Simulation summary

Pb4SnS4Se (I4mm), (100) facet, 6.4 Å film by HSEsol → computed bandgap 0.83 eV
silicon carbide (SiC) (R-3m), (11-20) facet, 9.2 Å film by GGA-PBEsol → computed bandgap 0.00 eV [measured: bulk SiC (8H, P63mc): band gap = 2.86 eV (indirect, exciton gap)]
HfTiN (Cmmm), (010) facet, 3.8 Å film by GGA-PBE → computed bandgap 0.00 eV
WMoS4 (Cm), two-dimensional (2D) nanosheet, 1 layer by PBE+D3(BJ) → computed bandgap 1.79 eV [measured: WMoS4 (alloy, P63/mmc): optical gap = 1.87 eV (1 layer, reflectance contrast at room temperature)]
InGa3As2Sb2 (Cm) by GGA-PBEsol → computed bandgap 0.00 eV
sodium bismuth sulfide (NaBiS2) (R-3m), (11-20) facet, 12.2 Å film by revPBE+D3(BJ) → computed bandgap 1.78 eV [measured: NaBiS2 (alloy, Fm-3m): band gap = 1.4 eV (nanostructure, optical absorption)]
Sb2O2BrI (P4mm), two-dimensional (2D) nanosheet, 1 layer by HSE → computed bandgap 1.93 eV
gallium(II) sulfide (GaS) (R3m), two-dimensional (2D) nanosheet, 1 layer by r2SCAN+D3(BJ) → computed bandgap 2.87 eV [measured: GaS (3-layer polytype, R3m): band gap = 2.53 eV (nanostructure, optical)]
hexagonal lanthanum oxide (P-3m1), (11-20) facet, 9.8 Å film by HSE06@PBE → computed bandgap 4.02 eV [measured: bulk La2O3 (P-3m1): band gap = 6.0 eV]
t-hafnium oxide, (100) facet, 7.1 Å film by HSE06@PBE → computed bandgap 5.59 eV [measured: HfO2 (phase not stated): band gap = 5.6 eV (approximate, gate dielectric)]
CoB, (010) film, about 11 Å thick, with Al for the outermost B by GGA-PBEsol → computed bandgap 0.00 eV
NaInTe2 (I4/mcm) by PBEsol+D3(BJ) → computed bandgap 0.53 eV
La4N2S3 (Pnnm), (100) surface, 13.6 Å film by GGA-PBE → computed bandgap 0.46 eV
InGaAl3As5 (Imm2), (100) facet, 8.1 Å film by GGA-PBEsol → computed bandgap 0.87 eV
Ti2HfVO8 (Pm) by GGA-PBE → computed bandgap 0.20 eV
TiP-type zirconium monoarsenide by r²SCAN → computed bandgap 0.00 eV [measured: band gap = 0 eV (metallic, no gap)]